{"formula": "GaAl2BSb4", "sg": "Pm", "xc": "SevenNet-l3i5 (machine-learned potential)", "B0 [GPa]": 52}
{"formula": "monoclinic LaSc2H3At6", "sg": "Cm, no. 8", "xc": "HSE06+D3(BJ)", "B0 [GPa]": 34}
{"formula": "orthorhombic Ba2PdPtGe6", "sg": "Amm2, no. 38", "xc": "r2SCAN", "B0 [GPa]": 79}
{"formula": "tetragonal Cu2InBSe4", "sg": "I-4, no. 82", "xc": "PBEsol", "B0 [GPa]": 78}
{"formula": "In2GaAsPSb", "sg": "Cm", "xc": "PBEsol", "B0 [GPa]": 57}
{"formula": "rhombohedral Ca2Rh3P", "sg": "R-3m, no. 166", "xc": "PET-OMAD-S (machine-learned potential)", "B0 [GPa]": 128}
{"formula": "FeGa2", "sg": "Pmmm", "xc": "HSE06", "B0 [GPa]": 74}
{"formula": "cubic Co4Ti3Fe", "sg": "Im-3m, no. 229", "xc": "SevenNet-l3i5 (machine-learned potential)", "B0 [GPa]": 169}
{"formula": "tetragonal In2AlNSb2", "sg": "I-4m2, no. 119", "xc": "HSE06", "remark": "doubtful: the cell is unstable against strain in DFT", "B0 [GPa]": 66}
{"formula": "rhombohedral ZrCoSi2", "sg": "R-3m, no. 166", "xc": "PBEsol", "B0 [GPa]": 175}
{"formula": "orthorhombic LaCuC2", "sg": "Amm2, no. 38", "xc": "PET-OMat-S (machine-learned potential)", "B0 [GPa]": 123}
{"formula": "orthorhombic CaCu2", "sg": "Imma, no. 74", "xc": "PBEsol", "B0 [GPa]": 67}
{"formula": "CdZn3SeS3", "sg": "Amm2", "xc": "PET-MAD-S 1.6 (machine-learned potential)", "B0 [GPa]": 66}
{"formula": "trigonal CaInGeH", "sg": "P3m1, no. 156", "xc": "HISS", "B0 [GPa]": 47}
{"formula": "cubic RbLi2Bi", "sg": "Fm-3m, no. 225", "xc": "PBEsol", "B0 [GPa]": 22}
{"formula": "monoclinic Zn3Al", "sg": "C2/m, no. 12", "xc": "HISS", "B0 [GPa]": 73}
{"formula": "monoclinic CdZn5S4Te2", "sg": "Cm, no. 8", "xc": "Stillinger-Weber (force field)", "B0 [GPa]": 84}
{"formula": "tetragonal SrNb2Ir2", "sg": "I4/mmm, no. 139", "xc": "HSE06", "B0 [GPa]": 145}
{"formula": "orthorhombic Cu2HgGeS2Se2", "sg": "Fmm2, no. 42", "xc": "PET-OMAD-S (machine-learned potential)", "B0 [GPa]": 69}
{"formula": "tetragonal AlAsO4 (aluminium arsenate)", "sg": "I-4, no. 82", "case": "at the lattice parameters of AlPO4", "xc": "PBEsol", "B0 [GPa]": 25, "measured": "unstrained AlAsO4 (low-quartz type, P3121): bulk modulus 36 GPa (single crystal, single-crystal X-ray diffraction in diamond-anvil cell)"}
{"formula": "cubic AlPdNiIn", "sg": "F-43m, no. 216", "xc": "HSE06", "B0 [GPa]": 147}
{"formula": "monoclinic ordered Ga0.25Al0.75P0.25As0.75", "sg": "Pm, no. 6", "xc": "r2SCAN", "B0 [GPa]": 79}
{"formula": "orthorhombic Ta6AgAu3", "sg": "Amm2, no. 38", "xc": "PBEsol", "B0 [GPa]": 209}
{"formula": "Ca2SiO4", "sg": "P21/m", "xc": "rigid-ion Morse (force field)", "remark": "doubtful", "B0 [GPa]": 102, "measured": "Ca2SiO4 (P21/c): bulk modulus 103 GPa (powder)"}